First-principles data

With r²SCAN+rVV10, we obtain for TlAg2AuTe2 (C2/m, #12) a V/N of 25.8 A^3/atom.
With r²SCAN, we obtain for K2MgF4 (I4/mmm) a V/N of 14.7 A^3/atom.
With HSE06+D3, we obtain for tetragonal BiOI (P4/nmm) a V/N of 23.2 A^3/atom. When BiOI (P4/nmm) is measured, the volume is 24.16 Å³/atom (diffraction).
Calculations on BaMgCu4 (P6/mmm) with GGA-PBE yield a V/N of 20.0 A^3/atom.
With r²SCAN+rVV10, we obtain for ScAlO3 perovskite (Pnma) a V/N of 9.2 A^3/atom. When it is measured, the volume is 9.30 Å³/atom (293 K, diffraction).
Calculations on Rb3TlNb4N8 (P212121, #19) with r²SCAN yield a V/N of 19.1 A^3/atom.
With r²SCAN+U, we obtain for Sr2MnFeO6 (P3m1, #156) a V/N of 11.8 A^3/atom.
Calculations on CaNH (P4/nmm) with r²SCAN yield a V/N of 12.8 A^3/atom.
With r²SCAN, we obtain for Hf5Sn3H8 (P4/mmm, #123) a V/N of 12.9 A^3/atom.
Calculations on BaRhSi (P4/nmm, #129) with r²SCAN+rVV10 yield a V/N of 27.9 A^3/atom.
Calculations on CrB-type HfNi with r²SCAN yield a V/N of 16.0 A^3/atom.
Calculations on InOCl (Pmmn) with r²SCAN+rVV10 yield a V/N of 19.4 A^3/atom.